First-principles data

## w-BN in P6_3mc
r2SCAN0 results
computed smallest direct gap: 11.14 eV
observed: BN (hexagonal (layered), P63/mmc): smallest direct gap 6.42 eV (film, 300 K, photocurrent excitation spectroscopy)

## monoclinic ordered Ga0.2Al0.8As in Cm
PBE0@PBE results
computed band gap: 2.67 eV

## monoclinic ordered Ge1.5Si1.5N4 in Pm, +3% uniaxial strain along [100], other dimensions held
DFT (PBE) results
mean distance to the nearest neighbour: 1.786 Å
shortest distance from Si to its first shell of neighbours: 1.749 Å
longest distance from Si to its first shell of neighbours: 1.796 Å

## monoclinic zirconium tungsten tin sulfide ZrWSn2S8 in C2/m
DFT (PBEsol) results
density of states within about 0.4 eV of the Fermi level: 0.384 states/eV per atom

## monoclinic MgCdB4C4 in P2/m
SevenNet-0 (machine-learned potential) results
volume: 10.3 Å³/atom

## trigonal InGa3B2N6 in P3m1
optB88-vdW results
formation energy: -0.47 eV/atom

## monoclinic TiSiO4 in C2
r2SCAN meta-GGA results
remark: doubtful
electron effective mass: 6.83 m_e

## hexagonal ordered Hg0.5Zn0.5S in P6_3mc, +2.4% uniaxial strain along [11-20]
DFT (PBEsol) results
remark: without LO-TO splitting
highest zone-center phonon: 326 cm-1